Simulation summary

## CsTiO(BO₃) (space group P3, #143)
r2SCAN meta-GGA results
V/N: 15.5 Å³/atom

## BaAuGe (space group P6̄m2, #187)
r2SCAN meta-GGA results
mass per unit volume: 7.97 g/cm³
E_compound − E_competing phases: 37 meV/atom
cohesion energy: 3.84 eV/atom
density of states at the Fermi energy: 0.79 per eV per atom

## KZnSb (space group P4/nmm, #129)
HSE06 hybrid DFT results
magnetic moment per atom: 0.00 μB per atom

## wolframite InTaO4 (space group P2/c)
r2SCAN meta-GGA results
calculated band gap: 4.26 eV

## NaInTe₂ (space group I4/mcm, #140)
an independent-particle absorption spectrum (r2SCAN+rVV10, shifted to G0W0's gap) results
calculated absorption onset relative to the band gap: 1.00 eV

## SrHg (space group Pm3̄m, #221)
r2SCAN meta-GGA results
calculated band gap: 0.00 eV

## defect chalcopyrite CdGa₂S₄ (space group I4̄, #82)
r2SCAN, of the electrons alone, at long wavelengths results
birefringence δ: 0.007
optical refractive index: 2.330
experimental value: refractive index = 2.3 (in the basal plane)

## LiScMg₂Sn₂ (space group P4̄m2, #115)
r2SCAN, of the electrons alone, at long wavelengths results
birefringence δ: 0.106
optical refractive index: 3.640

## Sr2Cu2Ga (space group P-3m1)
linear response in r2SCAN results
λ_ep (r2SCAN): 0.31

## NaSnCl₃ (space group Pna2₁, #33)
r2SCAN+rVV10 results
mass per unit volume: 3.18 g/cm³
E_compound − E_competing phases: 8 meV/atom
cohesion energy: 3.29 eV/atom

## C14 Laves phase Na2Ba (space group P63/mmc), wavelength: 633, thickness: 10
r2SCAN meta-GGA results
CIE 1976 colour parameter b*: 9
chroma C*: 9
solar absorptance of a flat surface: 27 %
visible light transmission (VLT) at 10 nm film thickness: 64 %
spectral width of the hyperbolic region: 0.00 eV
variation of reflectance R with polarisation at 633 nm: 5 points

## Mg₂Pb (space group Pnma, #62)
r2SCAN meta-GGA results
spectral width of the hyperbolic region: 0.00 eV
chroma C*: 2
lightness index L*: 85
a*: -1
CIE 1976 colour parameter b*: -2
lowest plasma energy E_p over electric-field directions: 3.06 eV

## BaGe (space group Cmcm)
r2SCAN+rVV10 results
magnetic moment per atom: 0.00 μB per atom

## CuSeS (space group Pmn21)
r2SCAN meta-GGA results
heat of formation: -0.14 eV/atom

## CsAlTe₂ (space group C2/c, #15)
r2SCAN meta-GGA results
magnetic moment per atom: 0.00 μB per atom

## Zn8BN (space group P3m1)
DFT (PBEsol) results
heat of formation: -0.23 eV/atom

## beta-TeI (space group C2/m)
r2SCAN meta-GGA results
ion-clamped dielectric constant: 10.74
experimental value: TeI (α, P-1): electronic permittivity = 12

## Pd2Be (space group I4/mmm)
DFT (PBEsol) results
ρ(300 K): 3.5 uOhm cm

## ScRh₃Si₇ (space group R3̄c, #167)
r2SCAN meta-GGA results
V/N: 14.6 Å³/atom
experimental value: volume = 14.56 Å³/atom (diffraction)

## CeRuP (space group I4₁md, #109)
DFT (PBE) results
V/N: 19.2 Å³/atom

## Hf₃SnC₂ MAX phase
r2SCAN, from the optical spectrum results
intraband plasma energy ħω_p: 4.66 eV

## Pb2O(SO4) (space group C2/m)
HSE06 hybrid DFT results
calculated smallest direct gap: 4.48 eV

## AgC4N3 (space group Ima2)
HSE06 hybrid DFT results
calculated smallest direct gap: 4.80 eV

## Tl₂InGaTe₄ (space group I4̄2m, #121)
r2SCAN+rVV10 results
heat of formation: -0.46 eV/atom